DFT results

Crystal	Space group	Case	Theory	Remark	Result	experimental value
VSn2PtS8	-	sheet, biaxially strained in plane by +0.8%	DFT (LDA)	-	electron work function 6.09 eV	-
AgNO3	#167	-	DFT (PBEsol)	-	average volume per atom 12.7 Å^3/atom	AgNO3 (Pbca): volume 12.97 Å³/atom (diffraction)
CrN	#139	biaxially strained by +2.4% in the (001) plane	DFT (LDA)	-	lattice strain Δd/d0 of the (001) planes -0.750 %	-
TaAlAs	#5	-	PET-OMat-S (machine-learned potential)	-	softest optical mode frequency at q = 0 (negative if unstable) 65.69 cm-1	-
Pb3Ge2Si	#156	under 1.5 GPa pressure	PET-OMat-S (machine-learned potential)	-	average volume per atom 31.6 Å^3/atom	-
Na3LiMn8O16	Pm	-	DFT (r2SCAN)	-	largest atomic spin magnetic moment 3.710 μB	-
TiNbSi4	#22	-0.8% [100] uniaxial strain	DFT (PBE)	-	electronic density of states near the Fermi level (within about 0.2 eV) 0.268 states/eV per atom; energy relative to the unstrained structure 0.957 meV/atom; σ_uniaxial (tensile > 0) -2.745 GPa	-
Al2PAs	#160	biaxially strained by +2% in the (0001) plane	PET-MAD-S 1.6 (machine-learned potential)	-	energy relative to the unstrained structure 8.651 meV/atom; average in-plane stress (tensile positive) 3.114 GPa	-
Ga4P3As	#38	+2.25% [100] uniaxial strain	PET-MAD-S 1.6 (machine-learned potential)	-	average volume per atom 21.1 Å^3/atom	-
Ru6MoSi6	#191	in the unit cell of Ni6MoSi6	DFT (PBE)	-	electronic density of states near the Fermi level (within about 0.4 eV) 0.673 states/eV per atom	-
MgSiO3	#8	under 5 GPa pressure	DFT (r2SCAN)	doubtful	orientationally averaged effective hole mass (harmonic average) 1.678 m_0	-
GeSiO4	#8	biaxially strained by -3% in the (100) plane	DFT (PBEsol)	doubtful	orientationally averaged effective hole mass (harmonic average) 4.180 m_0	-
Li2PbSi	#194	under 1 GPa pressure	LAK	-	average volume per atom 22.9 Å^3/atom	-
PbMgSe2	R3m	-	DFT (LDA)	-	heat of formation -0.73 eV/atom	-
willemite-II Si3N4	-	sheared by +1.12% between the [001] and [110] axes	GFN1-xTB (tight binding)	doubtful	orientationally averaged effective hole mass (harmonic average) 2.342 m_0	-
SnSe	-	sheet	DFT (PBE)	-	electron affinity 3.40 eV	-